Calculated properties

[LDA] CdKN2Y in P-4m2: volume = 21.1 Å³/atom
[PBEsol] CaPbPt2Zr in Cmmm, at a pressure of 2 GPa: volume = 20.3 Å³/atom
[r2SCAN] K4P2Zn in C2221: volume = 31.4 Å³/atom; vs experimental value: K4P2Zn (R-3m): volume 34.53 Å³/atom (diffraction)
[PET-OMat-S (machine-learned potential)] Mg2O3Zn in P-3m1, -0.75% isotropic strain within the (0001) plane: volume = 9.7 Å³/atom
[PBEsol+D3] LaInN2 in P4/mmm, at 12 GPa: volume = 14.4 Å³/atom
[SevenNet-0 (machine-learned potential)] MgAu2 in Fd-3m: volume = 19.7 Å³/atom
[LDA] ordered Sc0.5In0.25Ga0.25N in Pmm2: volume = 10.9 Å³/atom
[SevenNet-l3i5 (machine-learned potential)] Ta4AlTe8 in F-43m: volume = 27.5 Å³/atom
[PBE] Hf2N4TaTi in P2/m: volume = 11.0 Å³/atom
[MACE-MPA-0 (machine-learned potential)] Ag4O4PbSr in C2: volume = 19.0 Å³/atom
[r2SCAN] AuIn3Ni4 in P-6m2 (remark: doubtful): volume = 16.8 Å³/atom
[LDA] ordered GaSb0.75As0.25 in P-43m, under uniaxial strain of -2% in the [001] direction: volume = 26.2 Å³/atom
[r2SCAN] CsCl-type caesium auride, at a pressure of 1 GPa: volume = 36.9 Å³/atom; vs experimental value: CsAu (Pm-3m) at ambient pressure: volume 38.60 Å³/atom (293 K, diffraction)
[PBEsol] Al2Ga3InP6 in R3, under uniaxial strain of -1% in the [1-100] direction: volume = 20.9 Å³/atom
[AM05] ordered HgSe0.5Te0.5 in P3m1: volume = 33.1 Å³/atom
[CHGNet 0.3.0 (machine-learned potential)] Al2BiLaO6 in I-42m: volume = 11.1 Å³/atom